DFT-LDA predicts that ScAuCdAl in F-43m has a volume of 17.6 Å³ per atom.
SevenNet-0 (machine-learned potential) gives corundum-type titanium sesquioxide in R-3c a volume of 10.6 Å³ per atom. When it is measured, the volume is 10.53 Å³/atom (diffraction).
BLYP predicts that corundum-type indium sulphide (ε_biax = +0.8% in the (0001) plane) has a volume of 25.1 Å³ per atom. In the lab, unstrained In2S3 (R-3c) shows a volume of 21.83 Å³/atom (diffraction).
GGA-PBEsol predicts that Ce3Ga in Pm-3m has a volume of 23.3 Å³ per atom.
GGA-PBEsol predicts that YInN2 in C2/m (-2% [100] uniaxial strain) has a volume of 13.4 Å³ per atom.
DFT-LDA gives WMo4 in I4/m a volume of 15.1 Å³ per atom.
PET-OMat-S (machine-learned potential) gives Ag3Sn in Fm-3m a volume of 19.7 Å³ per atom. In experiments on Ag3Sn (Pmmn), the volume is 18.49 Å³/atom (diffraction).
SevenNet-0 (machine-learned potential) gives Ti2Nb2Co5Ni in P4/mmm (-0.75% [110] uniaxial strain) a volume of 13.2 Å³ per atom.
GGA-PBEsol predicts that Ga3AlO6 in Cm (at 6 GPa) has a volume of 9.9 Å³ per atom.
PET-OMat-S (machine-learned potential) predicts that L10 MnPd in P4/mmm (remark: not the ground state) has a volume of 15.2 Å³ per atom. Measurements on it find a volume of 14.84 Å³/atom (diffraction).
BLYP gives HfZrN2 in P4/mmm a volume of 12.4 Å³ per atom.
PET-MAD-S 1.6 (machine-learned potential) gives Zr3NbTi4Si8 in Pmm2 (ε_biax = +1.6% in the (010) plane) a volume of 16.5 Å³ per atom.
GGA-PBEsol gives Ta5Nb in Pmm2 a volume of 18.0 Å³ per atom.
DFT-LDA gives Cd4SeTe3 in C2/m a volume of 24.7 Å³ per atom.
MEAM (force field) predicts that CrFeNi2 in Pmmm has a volume of 11.4 Å³ per atom.
r2SCAN+D4 gives wurtzite aluminium antimonide (ε_biax = -1% in the (11-20) plane) a volume of 28.8 Å³ per atom. Experiment gives unstrained AlSb (F-43m) a volume of 28.86 Å³/atom (diffraction).